Simulation summary

compound, space group, system, theory, remark, result, measured
La2AgInSb4, P-4m2, at 1.5 GPa, r2SCAN meta-GGA, -, D(E) averaged from about 0.2 eV below to about 0.2 eV above EF 0.387 states/eV per atom, -
CdZn3SO3, Pm, +1.5% biaxial strain in the (001) plane, HSE06@PBE, -, calculated bandgap energy 1.51 eV, -
rhombohedral PbIn2ZrO6, R32, -, HSE06@PBE, -, calculated bandgap energy 3.32 eV, -
Mg5Zn3Se6Te2, P1, P1 order with 50% unlike pairs, DFT-LDA, -, heat of formation -0.90 eV per atom, -
orthorhombic Li2Mn2Si2O7, Ama2, -, PBE+U, -, volume per atom 11.3 Å³/atom, -
tetragonal BaZrO2Se, P4/mmm, at p = 10 GPa, r2SCAN meta-GGA, -, wavenumber of the lowest-lying optical phonon at the Brillouin zone centre (negative if imaginary) -124.1 cm^-1, -
ilmenite-type LiNbO3, R-3, -, MACE-MPA-0 (machine-learned potential), -, volume per atom 11.7 Å³/atom, volume = 11.26 Å³/atom (diffraction)
LiZn2, P63/mmc, -, DFT (PBEsol), doubtful, D(E) averaged from about 0.4 eV below to about 0.4 eV above EF 0.284 states/eV per atom, -
BaMnAsBi, I-4m2, on the lattice of BaMnSbBi, DFT-LDA, -, maximum local spin moment 3.846 μ_B, -
BiSbS3, -, "freestanding sheet, in-plane strain: +1.6%, biaxial", BLYP, -, E_vac − E_CBM 4.89 eV, -
MgZnSiO4, C2/m, -1% uniaxial strain along [010], DFT (PBE), -, directionally averaged hole effective mass (harmonic mean) 3.057 mₑ; strain energy 0.240 meV atom⁻¹; uniaxial normal stress (compression negative) -0.706 GPa, -
orthorhombic WNb2CN2, Immm, -, SCAN, -, D(E) averaged from about 0.2 eV below to about 0.2 eV above EF 0.481 states/eV per atom, -